Computed values

formula  space group  system  experiment  theory  remark  calculated smallest direct gap [eV]
K2NiF4-type Rb2ZnF4  I4/mmm, tetragonal  -  -  PBE0  -  8.565
LaSeF  R-3m, rhombohedral  on the lattice of LaSF  unstrained LaSeF (P4/nmm): band gap = 2.2 eV  LAK  -  3.272
Cs3RbAs4H4  P1, triclinic  -  -  HSE06 hybrid DFT  -  1.453
Cs2Na2TiTe4  C222, orthorhombic  -  -  DD-RSH-CAM  -  3.226
NaCaCdAs  F-43m, cubic  -  -  r2SCAN meta-GGA  doubtful: the gap is so narrow that the bands may be crossed or inverted  0.141
GeSiO4  I4_1md, tetragonal  +2% uniaxial strain along [110], other dimensions held  -  HSE06 hybrid DFT  -  5.061
WF3  C2/m, monoclinic  +2.4% biaxial strain in the (001) plane, other dimensions held  -  HSE06 hybrid DFT  -  1.109
ScAlN2  I4_1/amd, tetragonal  -4.5% biaxial strain in the (110) plane  -  DFT-LDA  -  0.398
ZnAl2Te4  I-4, tetragonal  on the lattice of CdAl2Te4  -  HSE06@PBE  -  2.263
Na2AcYS4  P2/m, monoclinic  at 3 GPa  -  HSE06 hybrid DFT  -  3.316
orthorhombic BaSi2  Pnma  -1.6% biaxial strain in the (010) plane  BaSi2 (Pnma): smallest direct gap = 1.39 eV (film, 500 nm, 295 K, direct absorption edge from photocurrent spectrum)  HSE06 hybrid DFT  -  1.369
In2Al2SbAs3  P-4m2  +1.5% uniaxial strain along [001], other dimensions held  -  SCAN0  -  1.765
CsPdBr3  C2/m, monoclinic  -  -  DD-r²SCANH  -  4.107
AuGaO2  R-3m, rhombohedral  at 15 GPa  -  HSE06 hybrid DFT  -  2.544
LuTaO4  I-4m2, tetragonal  -  -  DD-r²SCANH  -  5.539
InGaAl2N4  P-42m, tetragonal  +1.6% biaxial strain in the (110) plane  -  HSE06 hybrid DFT  -  2.873
InGa3P3As  R3m  -  -  r2SCAN meta-GGA  -  1.233
InGaB2N4  I-42m  -0.8% uniaxial strain along [001]  -  HSE06 hybrid DFT  -  3.368
RbLaTl2I6  R3, rhombohedral  -  -  SCAN  -  3.443
RbLaS2  P-3m1, trigonal  -  -  MS2  -  3.251
Ag3LiS2  R-3m  -  -  HSE06 hybrid DFT  -  3.353
Ag2Al2TeS3  C2, monoclinic  -  -  HSE06 hybrid DFT  -  2.637
InGa2AlP4  P-42m, tetragonal  -  -  HSE06 hybrid DFT  -  2.285
Sr2SeH2  I4/mmm, tetragonal  on the lattice of Sr2TeH2  -  DFT (PBEsol)  -  2.293